First-principles data

## SrBi2O6 [P-31m], (0001) surface
band alignment (HSE06, as a correction to r2SCAN+rVV10) results
remark: about 1.1 eV more on a face of like energy
min(CBO, VBO) with respect to rutile TiO2 (HSE06): -1.75 eV

## AgMg2GaTe4 [I-42m, tetragonal]
DFT-HSE06 results
computed VBM–CBM gap: 2.13 eV

## (013) YPd2In2 surface [P2_1/m, monoclinic]
DFT-r2SCAN results
workfunction: 3.79 eV

## MnRhSi [Pnma, orthorhombic]
r2SCAN, from the Fermi surface results
mean plasma frequency: 3.25 eV

## Ca6Ge2O [P2_1/c, monoclinic]
DFT-HSE06 results
computed VBM–CBM gap: 0.84 eV

## Zn2CoTeO6 [R3, rhombohedral]
r2SCAN+U results
density ρ: 6.37 g/cm^3
E_hull (compound itself excluded from the hull): 40 meV/atom

## (11-20) MnCo5Al4 surface [R-3m, rhombohedral]
DFT-r2SCAN results
workfunction: 4.79 eV

## ordered Mg0.25Cd0.25Zn0.5O [I-42m, tetragonal]
r2SCAN+rVV10 results
computed Eg^dir: 1.28 eV

## Ag2BeSiS4 [I-4, tetragonal]
r2SCAN+rVV10 results
volume: 18.9 Å^3/atom

## AgIn3As2Te2 [P-4m2, tetragonal]
DFT-HSE06 results
computed Eg^dir: 0.42 eV

## (100) Hf4BN3 surface [Pm-3m, cubic]
DFT-r2SCAN results
remark: on the Hf2BN side of (100), next to B and Hf, at a higher saddle than the lowest, with the bond at 1.28 Å
ETS(N2 dissociation, r²SCAN): 1.034 eV

## Hf3Si2 [P4/mbm]
r2SCAN+rVV10 results
total magnetic moment per atom: 0.00 Bohr magnetons per atom

## Y2Fe3Al [R-3m, rhombohedral]
DFT-r2SCAN results
density ρ: 5.89 g/cm^3
E_hull (compound itself excluded from the hull): 57 meV/atom
E_coh: 4.43 eV/atom
DOS(EF): 0.68 per eV per atom

## Ca6Ag2Hg [Immm, orthorhombic]
DFT-r2SCAN results
density ρ: 3.88 g/cm^3
E_hull (compound itself excluded from the hull): 37 meV/atom
E_coh: 2.35 eV/atom
DOS(EF): 0.75 per eV per atom

## AgZnInTe3 [C222_1, orthorhombic]
HSEsol results
E_form: -0.44 eV/atom

## Rb2MgCl4 [I4/mmm, tetragonal]
TDDFT on the F centre (PBE0, in an embedded cluster) results
TDDFT mean energy of the F-centre absorption band: 2.67 eV
F-centre excitation energy (lowest band component, TD-DFT): 2.481 eV
F-center band splitting (TDDFT): 0.29 eV

## (100) SrPdSn3 surface [I4mm, tetragonal]
DFT-r2SCAN results
workfunction: 3.86 eV

## tetradymite-type Sb2Te2Se
DFT-HSE06 results
computed VBM–CBM gap: 0.67 eV
measured: band gap 0.34 eV (296 K, optical transmission)

## Rb2Be2Si2O7 [Pnn2, orthorhombic], neutral vacant Be site, beryllium chemical potential at its upper limit
DFT-r2SCAN results
E_form: 9.23 eV

## Ag2HgSiTe2S2 [C2, monoclinic]
DFT-HSE06 results
computed Eg^dir: 1.30 eV
computed band-gap energy (incl. SOC): 1.14 eV

## Na2MnO2 [C2/c, monoclinic]
DFT-r2SCAN results
volume: 13.1 Å^3/atom

## Ti4BN2 [Cmcm, orthorhombic]
DFT-PBEsol results
total magnetic moment per atom: 0.00 Bohr magnetons per atom

## Zr2Ti2Co2In5 [P2/m, monoclinic]
DFT-r2SCAN results
volume: 19.1 Å^3/atom

## NdCu3S3 [P-31m, trigonal]
DFT-r2SCAN results
bulk modulus: 84 GPa

## (201) V5C2 surface [C2/m, monoclinic]
DFT-r2SCAN results
workfunction: 4.67 eV

## Cu2O [Pn-3m]
DFT-r2SCAN results
modulus of rigidity: 8 GPa
E-modulus: 22 GPa
measured: shear modulus 10.35 GPa (Cu2O type, Hill average from single-crystal elastic constants, ultrasonic pulse), Young's modulus 30.12 GPa (cuprite, 293 K)

## FeSnSbO6 [P-31c, trigonal]
DFT-HSE06 results
maximum local magnetic moment: 4.15 μB
magnetization: 0.00 T
FM stabilisation energy against the most favourable competing order: -15 meV per magnetic atom

## ordered ZnSiAs1.5P0.5 [C2, monoclinic]
DFT-HSE06 results
total magnetic moment per atom: 0.00 Bohr magnetons per atom

## Ca35RuN12Te18 [P1]
DFT-HSE06 results
computed VBM–CBM gap: 1.85 eV

## Cu2CdSnTe2Se2 [Fmm2, orthorhombic]
r2SCAN+rVV10 results
bulk modulus: 57 GPa

## rock salt BaS
r2SCAN+rVV10 results
shallow-donor binding energy in the hydrogenic effective-mass approximation: 60.8 meV
hydrogenic donor radius: 9.5 Å
static relative permittivity εr screening a point charge: 12.6

## paraelectric Sn2P2S6
DFT-r2SCAN results
density ρ: 3.41 g/cm^3
E_hull (compound itself excluded from the hull): 6 meV/atom
E_coh: 3.49 eV/atom
measured: Sn2P2S6 (monoclinic, Pc): density 3.574 g/cm³ (single crystal, calculated from X-ray cell)